Computed values

Zr$_3$TaC$_2$N$_2$ [#166], biaxially strained by -1% in the (0001) plane by PET-OMat-S (machine-learned potential) → mean atomic volume 12.0 Å^3/atom
ordered Sn$_{0.25}$Ge$_{0.75}$ [#160], external pressure of 0.5 GPa by PET-OMat-S (machine-learned potential) → mean atomic volume 26.8 Å^3/atom
La$_2$Co$_4$SiGeN$_2$ [#38], opposite spins on successive (010) layers by DFT-PBEsol → mean atomic volume 13.8 Å^3/atom
epsilon-Au$_3$In by MACE-MPA-0 (machine-learned potential) → mean atomic volume 19.0 Å^3/atom; vs measured: volume 17.98 Å³/atom (diffraction)
Au6Al [R-3], at 20 GPa by DFT-r2SCAN → mean atomic volume 15.6 Å^3/atom
Ba2AuN [Cmcm], +2% biaxial strain in the (001) plane by MACE-MPA-0 (machine-learned potential) → mean atomic volume 29.3 Å^3/atom
Ge$_4$SiC [#156], biaxially strained by -2% in the (0001) plane by SG4 → mean atomic volume 17.6 Å^3/atom
Hf3SSe2Te3 [P3m1], -0.8% biaxial strain in the (0001) plane by rev-vdW-DF2 → mean atomic volume 26.5 Å^3/atom
ordered Mg$_{0.5}$Cd$_{0.5}$Se [#122] by PET-MAD-S 1.6 (machine-learned potential) → mean atomic volume 27.5 Å^3/atom
PuTl$_3$ [#221] by DFT-HSE06 → mean atomic volume 27.1 Å^3/atom
AgInTeS [I212121] by DFT-r2SCAN → mean atomic volume 28.9 Å^3/atom
Ag3InP2O8 [C2/m], -1.5% biaxial strain in the (001) plane by MACE-MPA-0 (machine-learned potential) → mean atomic volume 13.3 Å^3/atom